DFT results

formula & space group & system & theory & result & expt. \\
\hline
Ni$_{2}$InSn & Pmm2 & $\mathrm{Ag_{Ni}}$ defect (site 1 of 4), sublattice concentration 1/12 & r²SCAN & a-axis length 4.399 Å; lattice constant b 5.293 Å; cell parameter along the c axis 8.988 Å; average distance from the dopant site to its 10 nearest neighbors 2.718 Å; per-atom volume change ΔV/V$_{0}$ 2.674 % & - \\
TaNbSn$_{4}$ & I4/mcm & $\mathrm{As_{Sn}}$ defect, sublattice concentration 1/16 & r²SCAN & a-axis length 6.861 Å; cell parameter along the c axis 11.38 Å; average distance from the dopant site to its 13 nearest neighbors 3.276 Å; per-atom volume change ΔV/V$_{0}$ -1.406 % & - \\
NbRh & P4/mmm & $\mathrm{Li_{Nb}}$ defect, sublattice concentration 1/16 & r²SCAN & a-axis length 2.855 Å; cell parameter along the c axis 3.800 Å; average distance from the dopant site to its 12 nearest neighbors 2.765 Å; per-atom volume change ΔV/V$_{0}$ -0.922 % & - \\
Cu$_{2}$CdGeS$_{3}$Te & Cm & $\mathrm{Pb_{Cu}}$ defect, sublattice concentration 1/8 & r²SCAN & a-axis length 8.125 Å; lattice constant b 8.022 Å; cell parameter along the c axis 6.813 Å; average distance from the dopant site to its 4 nearest neighbors 2.868 Å; per-atom volume change ΔV/V$_{0}$ 4.541 % & - \\
Y6Ge2Se3S & P-1 & - & r²SCAN & a-axis length 4.086 Å; lattice constant b 8.198 Å; cell parameter along the c axis 9.158 Å & - \\
CuGa$_{3}$P$_{2}$Se$_{2}$ & P$\bar{4}$m2 & - & r²SCAN & a-axis length 3.885 Å; cell parameter along the c axis 11.14 Å & - \\
Y5Ge3O & P63/mcm & Sc substituting for Y (8-fold site), 1 in 20 & r²SCAN & a-axis length 8.412 Å; cell parameter along the c axis 6.252 Å; average distance from the dopant site to its 8 nearest neighbors 2.989 Å; per-atom volume change ΔV/V$_{0}$ -1.053 % & - \\
Eu2OI2 & Ibam & N substituting for O, 1 in 6 & GGA-PBEsol & a-axis length 7.422 Å; lattice constant b 12.43 Å; cell parameter along the c axis 6.236 Å; average distance from the dopant site to its 4 nearest neighbors 2.278 Å; per-atom volume change ΔV/V$_{0}$ 0.602 % & - \\
CaMgNiGe$_{2}$ & I$\bar{4}$m2 & $\mathrm{Sr_{Ca}}$ defect, sublattice concentration 1/5 & r²SCAN & a-axis length 4.142 Å; cell parameter along the c axis 10.94 Å; average distance from the dopant site to its 16 nearest neighbors 3.324 Å; per-atom volume change ΔV/V$_{0}$ 1.474 % & - \\
ilmenite-type ZnSnO3 & R-3 & Cd substituting for Sn, 1 in 8 & HSE & a-axis length 5.304 Å; cell parameter along the c axis 14.14 Å; average distance from the dopant site to its 6 nearest neighbors 2.177 Å; per-atom volume change ΔV/V$_{0}$ 0.552 % & - \\
Na$_{2}$HgBr$_{4}$ & Cmmm & - & r²SCAN & a-axis length 8.428 Å; lattice constant b 11.86 Å; cell parameter along the c axis 4.143 Å & - \\
Cd5Zn2Se7 & R3m & Te substituting for Se (site 3 of 7), 1 in 21 & HSE & a-axis length 7.386 Å; lattice constant b 4.265 Å; cell parameter along the c axis 24.62 Å; average distance from the dopant site to its 4 nearest neighbors 2.720 Å; per-atom volume change ΔV/V$_{0}$ 0.994 % & - \\
TlCuZrSe$_{3}$ & Cmcm & - & r²SCAN & a-axis length 3.873 Å; lattice constant b 14.69 Å; cell parameter along the c axis 10.18 Å & a = 3.847, b = 14.381, c = 10.15 Å (single crystal, single-crystal X-ray diffraction, on the paper's own axes) \\
Sc$_{2}$Ru$_{3}$Co & R$\bar{3}$m & - & r²SCAN & a-axis length 5.129 Å; cell parameter along the c axis 12.28 Å & - \\
U$_{3}$Cu$_{4}$Ge$_{4}$ & C2/m & $\mathrm{Ga_{Ge}}$ defect (6-fold site), sublattice concentration 1/12 & GGA-PBEsol & a-axis length 7.694 Å; lattice constant b 13.57 Å; cell parameter along the c axis 4.292 Å; average distance from the dopant site to its 6 nearest neighbors 2.522 Å; per-atom volume change ΔV/V$_{0}$ -0.063 % & - \\
Y$_{4}$Au$_{5}$In & P4/mmm & - & r²SCAN & a-axis length 3.581 Å; cell parameter along the c axis 17.58 Å & - \\